Q: What does mBJ give for LiTiPtIn (F-43m)?
A: The electron band mass is 2.80 m_e.

Task: estimate the r2SCAN result for the cadmium scandium indium oxide Cd2Sc3InO8 (R-3m, No. 166).
Answer: total (electronic + ionic) dielectric constant 13.9

Q: What does PBEsol give for intermetallic Sc2RuSn (P4/mmm, No. 123)?
A: The formation energy is -0.64 eV/atom.

Q: What does HSE06 give for the cadmium mercury selenide Cd3Hg2Se5 (I-4m2, No. 119) (+2% uniaxial strain along [100])?
A: The calculated electronic band gap is 0.68 eV.

Task: estimate the r²SCAN+SOC result for InAl2NAs2 (Cm, No. 8) (at 4 GPa).
Answer: D(E) averaged from about 0.2 eV below to about 0.2 eV above E_F 0.041 states/eV per atom

Q: What does rev-vdW-DF2 give for ScZr2MgN (P4/mmm)?
A: The formation energy is -0.84 eV/atom.

Task: estimate the r²SCAN-L result for intermetallic BaPtZnAl2 (I4mm, No. 107).
Answer: formation energy -0.61 eV/atom

Q: What does r2SCAN give for scandium monotelluride (P-6m2, No. 187)?
A: The formation energy is -1.26 eV/atom.

Task: estimate the r²SCANh result for SrZnOTe (P63mc, No. 186) (-1.5% biaxial strain in the (10-10) plane).
Answer: calculated direct gap E_g,dir 3.072 eV

Task: estimate the SCAN result for the strontium ruthenium phosphide SrRuP (P4/nmm, No. 129) (-1.6% biaxial strain in the (001) plane).
Answer: D(E) averaged from about 0.2 eV below to about 0.2 eV above E_F 0.501 states/eV per atom

Q: What does PBEsol give for HfAuIn (Cmcm)?
A: The formation energy is -0.35 eV/atom.

Task: estimate the HSE06 result for Cs2TiBr5I (I4mm, No. 107) (+0.5% biaxial strain in the (110) plane).
Answer: calculated electronic band gap 2.34 eV

Task: estimate the HSE06 result for the gallium scandium aluminum nitride GaScAl3N5 (P1, No. 1).
Answer: largest normal-mode wavenumber at the simulation cell's Brillouin-zone center 711.6 cm-1 and excess enthalpy over a mechanical mixture of I-4 GaAl4N5 and I-4 GaSc4N5 36.13 meV atom⁻¹

Q: What does r2SCAN give for PtNi5 (P-6m2) (-1.5% biaxial strain in the (0001) plane)?
A: The magnetization M is 0.68 μB per atom.

Q: What does r2SCAN give for intermetallic La2SrIn (P4/mmm, No. 123)?
A: The formation energy is -0.22 eV/atom.

Task: estimate the HSE12s result for the magnesium zinc telluride Mg2Zn3Te5 (I-4m2, No. 119) (-0.75% uniaxial strain along [110]).
Answer: calculated electronic band gap 2.52 eV

Q: What does PBEsol give for RbTlPdF3Br (Pm, No. 6) (-2% biaxial strain in the (001) plane)?
A: The average volume per atom is 21.6 A^3/atom.

Q: What does optPBE-vdW give for InAlP2 (R3m)?
A: The lowest ω_opt(Γ) (< 0 if imaginary) is 44.30 cm-1.

Q: What does HSE06+D3(BJ) give for mercuric sulfide (C2, No. 5)?
A: The calculated electronic band gap is 2.12 eV.
In the lab, HgS (α (cinnabar), P3121) shows a band gap of 2.03 eV (298 K, direct).

Q: What does r2SCAN give for SrGa2B2N (I4/mmm, No. 139)?
A: The ρ_calc is 5.384 g/cc, the mean nearest-neighbour distance is 1.939 Å, the unit-cell edge length a is 3.821 Å, the lattice constant c is 11.10 Å and the ⟨d_NN⟩ (Ga site, 4-fold coordination) is 2.345 Å.

Q: What does EAM (force field) give for intermetallic Zr6WPt (I4/mmm, No. 139) (at 3 GPa) (remark: doubtful: it relaxed to a cell whose proportions differ from the given one's by over 8%)?
A: The average volume per atom is 20.7 A^3/atom.

Q: What does rVV10 give for NbN2F4 (P-1, No. 2)?
A: The bulk elastic modulus is 17 GPa.

Q: What does r2SCAN give for zircon-type lutetium vanadate (-1% uniaxial strain along [110])?
A: The total (electronic + ionic) dielectric constant is 11.6.

Task: estimate the WC result for In5As3Sb2 (Imm2, No. 44).
Answer: calculated electronic band gap 0.00 eV
Experiment gives InAs0.6Sb0.4 (random alloy without CuPt ordering, F-43m) a band gap of 0.12 eV (film, 13 K, photoluminescence).